| Compound | Space group | System | Functional | Remark | Result | expt. |
|---|---|---|---|---|---|---|
| orthorhombic strontium metavanadate | Cmc2$_{1}$, No. 36 | no spin | r²SCAN+rVV10 | - | volumetric mass density 3.51 g/cm3; cohesive energy 6.04 eV per atom | - |
| rhombohedral ordered Ba$_{0.5}$Ca$_{0.5}$TiO$_{3}$ | R3, No. 146 | - | DFT (r2SCAN) | - | volume 12.3 Å³ per atom | - |
| cubic Sr$_{2}$AuSb | Fm-3m, No. 225 | - | DFT (PBE) | - | volumetric mass density 6.61 g/cm3; E$_{compound}$ − E$_{competing}$ phases -18 meV per atom; cohesive energy 3.18 eV per atom | - |
| LiTaRhIn | F-43m | - | hybrid DFT (HSE06) | - | theoretical E$_{g}$ 1.60 eV | - |
| thortveitite-type Cd2As2O7 | C2/m | - | r²SCANh | - | formation enthalpy -1.43 eV per atom | - |
| triclinic Al$_{3}$SiO$_{5}$N | P1, No. 1 | - | hybrid DFT (HSE06) | - | theoretical E$_{g}$ 6.52 eV | - |
| monoclinic Li$_{7}$Pr$_{2}$C | P2/m, No. 10 | - | DFT (r2SCAN) | 4f moments left out | net magnetic moment μ 0.00 μB/atom | - |
| tetragonal LiNbVF$_{6}$ | P4$_{2}$nm, No. 102 | - | DFT (r2SCAN) | - | volumetric mass density 4.21 g/cm3; E$_{compound}$ − E$_{competing}$ phases 98 meV per atom; cohesive energy 5.04 eV per atom | - |
| rhombohedral manganese fluorosilicate | R-3, No. 148 | - | the learned potential PET-OMATPES | - | energy of the lowest competing structure found relative to the crystal (both relaxed with a machine-learned potential only) 3 meV per atom | - |
| orthorhombic W$_{3}$MnB$_{4}$ | Amm2, No. 38 | - | DFT (r2SCAN) | the magnetic order is undecided | max. atomic moment 2.57 μB; net magnetization 0.35 T; absolute DOS spin polarization at E$_{F}$ 5 %; energy of the lowest non-ferromagnetic order relative to the ferromagnetic state -2 meV per magnetic atom | - |
| orthorhombic Ba$_{4}$Fe$_{3}$O$_{7}$ | Immm, No. 71 | - | r²SCAN+U | - | formation enthalpy -2.31 eV per atom | - |
| tetragonal molybdenum nitride trichloride | P4$_{2}$nm, No. 102 | - | rev-vdW-DF2 | - | volumetric mass density 3.15 g/cm3; E$_{compound}$ − E$_{competing}$ phases 99 meV per atom | MoNCl3 (P-1): density 2.93 g/cm³ (X-ray density) |
| orthorhombic MnPdF$_{4}$ | Pnc2, No. 30 | - | r²SCAN+U | - | max. atomic moment 4.21 μB; net magnetization 0.00 T; energy of the lowest non-ferromagnetic order relative to the ferromagnetic state -9 meV per magnetic atom | - |
| cubic Fe$_{2}$TaSi | Fm-3m, No. 225 | - | DFT (r2SCAN) | - | net magnetic moment μ 0.00 μB/atom | - |
| orthorhombic BaAu$_{2}$SnS$_{4}$ | C222$_{1}$, No. 20 | - | DFT (PBE) | - | net magnetic moment μ 0.00 μB/atom | - |
| monoclinic ordered BeGe$_{0.6}$Si$_{0.4}$N$_{2}$ | Cm, No. 8 | - | DFT (PBE) | - | formation enthalpy -0.81 eV per atom | - |
| trigonal CdZn$_{2}$P$_{2}$ | P-3m1, No. 164 | - | r²SCAN+rVV10 | - | volume 17.9 Å³ per atom | - |
| trigonal lithium hexafluorophosphate | P-31c, No. 163 | - | DFT (r2SCAN) | - | volume 10.2 Å³ per atom | - |
| RbAuSe2 | P2/m | - | r²SCAN+rVV10 | - | shear modulus 12 GPa; modulus of elasticity in tension 31 GPa | - |
| rhombohedral ordered Zr$_{0.5}$Ti$_{0.5}$Co$_{2}$ | R-3m, No. 166 | - | DFT (r2SCAN) | - | theoretical E$_{g}$ 0.00 eV | - |
| cubic Rb$_{2}$PtHg | Fm-3m, No. 225 | - | hybrid DFT (HSE06) | - | theoretical E$_{g}$ 0.09 eV | - |
| orthorhombic UNb$_{2}$O$_{8}$ | Cmm2, No. 35 | - | DFT (r2SCAN) | - | formation enthalpy -2.97 eV per atom | - |
| orthorhombic NaAgP$_{2}$S$_{6}$ | F222, No. 22 | - | hybrid DFT (HSE06) | - | volume 30.2 Å³ per atom | - |
| rhombohedral BaHf(BO$_{3}$)$_{2}$ | R-3, No. 148 | - | DFT (PBE) | - | volumetric mass density 5.37 g/cm3; E$_{compound}$ − E$_{competing}$ phases -32 meV per atom; cohesive energy 6.91 eV per atom | - |
| rhombohedral Co$_{5}$Se$_{6}$ | R-3, No. 148 | - | DFT (r2SCAN) | - | max. atomic moment 1.98 μB; net magnetization 0.05 T; absolute DOS spin polarization at E$_{F}$ 23 %; energy of the lowest non-ferromagnetic order relative to the ferromagnetic state -18 meV per magnetic atom | - |
| BiPO4 | P21/m | - | hybrid DFT (HSE06) | - | volume 13.9 Å³ per atom | volume 13.44 Å³/atom (diffraction) |
| V4MoC5 | I4/m | - | DFT (r2SCAN) | - | net magnetic moment μ 0.00 μB/atom | - |
| triclinic Ca$_{6}$Y$_{7}$Sb$_{3}$O$_{24}$ | P-1, No. 2 | - | DFT (r2SCAN) | - | theoretical E$_{g}$ 4.15 eV | - |
| RbCrH2S | Cmcm | - | DFT (r2SCAN) | - | theoretical E$_{g}$ 1.40 eV | - |
| orthorhombic cyanogen chloride | Pmmn, No. 59 | - | revPBE+D3 | - | net magnetic moment μ 0.00 μB/atom | - |
| rhombohedral cobalt metasilicate | R-3, No. 148 | - | r²SCAN+U | - | volumetric mass density 4.99 g/cm3; E$_{compound}$ − E$_{competing}$ phases 91 meV per atom | CoSiO3 (orthopyroxene, Pbca): density 4.222 g/cm³ |
| monoclinic RbNa$_{2}$AuS$_{2}$ | C2/c, No. 15 | - | hybrid DFT (HSE06) | - | theoretical minimum vertical gap between the valence and conduction bands 3.60 eV; volumetric mass density 4.18 g/cm3 | - |